First-principles data

optB88-vdW gives alpha-GeS (sheared by +1.8% between the [100] and [010] axes) a hole effective mass mh* harmonically averaged over directions of 1.107 m₀. When unstrained GeS (orthorhombic layered, Pnma) is measured, the hole mass is 2.44 m_e (along c, 77 K, ARPES).
optB88-vdW gives LiCsTeBr₄Cl₂ (C2) (pressure: 8 GPa) (remark: doubtful) a hole effective mass mh* harmonically averaged over directions of 0.787 m₀.
MACE-MPA-0 (machine-learned potential) gives Ni₂PdPt₂Fe₅ (P4/mmm) ((100) plane strained biaxially by -1.2%) a volume of 13.0 Å³/atom.
HSE06 gives AlIn₂PAs₂ (Pm) (-1% [001] uniaxial strain) a calculated direct gap Eg,dir of 1.175 eV.
rev-vdW-DF2 gives VTi₂S₂Se₄ (P3m1) a density of states N(E) averaged over approximately EF ± 0.2 eV of 0.406 states/eV per atom, an electron spin polarization in an energy window around EF of -38.74 % and a maximum local spin moment of 0.684 μB.
PBEsol predicts that Pb2ZrO4 (I4/mmm) has a volume of 15.5 Å³/atom.
SevenNet-l3i5 (machine-learned potential) gives Sn₂Cu₃Pd₄ (C2/m) ((100) plane strained biaxially by -1%) a volume of 15.3 Å³/atom.
optB88-vdW gives C₂₂H₂₅Br₂NO₂S₂Sn (P1̄) a hole effective mass mh* harmonically averaged over directions of 3.755 m₀.
HSE06 gives Mg₂Pb₄Se₅Te (P3̄m1) ((112̄0) plane strained biaxially by -1.2%) a me* of 0.24 m₀.
rVV10 predicts that PbBaAsCl (Pmm2) (with the lattice vectors of BaPbPCl) (remark: doubtful) has a Fermi velocity averaged over the Fermi surface of 4.000 10⁵ m/s.
HSE06 predicts that ordered SnSe₀.₂₅S₀.₇₅ (Pm) ((010)-plane biaxial strain: -3.6%, cell clamped out of plane) has a mean distance to the closest neighbouring atom of 2.629 Å, a shortest Se nearest-neighbour distance of 2.737 Å and a maximum first-shell bond length around selenium of 3.181 Å.
HSE06 predicts that In₃Ti₅ (Cmmm) has an E_f of -0.14 eV/atom.
LDA predicts that ScYCs₂Se₄ (P3̄m1) ((112̄0) plane strained biaxially by +1.2%) has a calculated direct gap Eg,dir of 1.888 eV.
PET-OMat-S (machine-learned potential) predicts that ZnPt₃V₂ (P4/mmm) ((110) plane strained biaxially by -1.6%) has a strain energy of 6.727 meV/atom and an avg. in-plane stress (+ = tension) of -4.854 GPa.
r2SCAN+rVV10 gives H₄MnAs₃NS₆ (R3) ((0001) plane strained biaxially by +2.25%) a volume of 18.2 Å³/atom. When unstrained H4MnAs3NS6 (R3) is measured, the volume is 17.63 Å³/atom (93 K, diffraction).
PET-OMAD-S (machine-learned potential) gives Mg₂SrBa₃Si₄O₁₄ (Cm) (+2% [010] uniaxial strain) a volume of 14.9 Å³/atom.
PBEsol predicts that AgZn2GaSe4 (I-42m) has an E_f of -0.53 eV/atom.
HSE06 predicts that AgBC₄As₄ (P4̄3m) has a me* of 1.72 m₀.
r²SCAN gives Pt₂V₂Se₇Te (P3m1) (magnetic ordering: ferromagnetic) a net magnetization of 0.20 μ_B/atom.
HSE06 gives Ru₂ReSb (I4/mmm) (remark: without LO-TO splitting) a top zone-centre optical mode of 249 cm⁻¹.
PBEsol gives Sn₉Si₂C (P3m1) (-1.6% [11̄00] uniaxial strain) a density of states N(E) averaged over approximately EF ± 0.4 eV of 0.235 states/eV per atom, a strain energy of 1.145 meV/atom and a σ (uniaxial, tension positive) of -0.887 GPa.
rev-vdW-DF2 predicts that PbSiC₃ (R3m) has a density of states N(E) averaged over approximately EF ± 0.2 eV of 0.297 states/eV per atom.
PET-MAD-S 1.6 (machine-learned potential) gives WTa₂SiC₄ (P3m1) ((0001) plane strained biaxially by +1.5%) a volume of 13.0 Å³/atom.
BLYP gives SrTaSbO6 (P312) a calculated band gap Eg of 3.01 eV.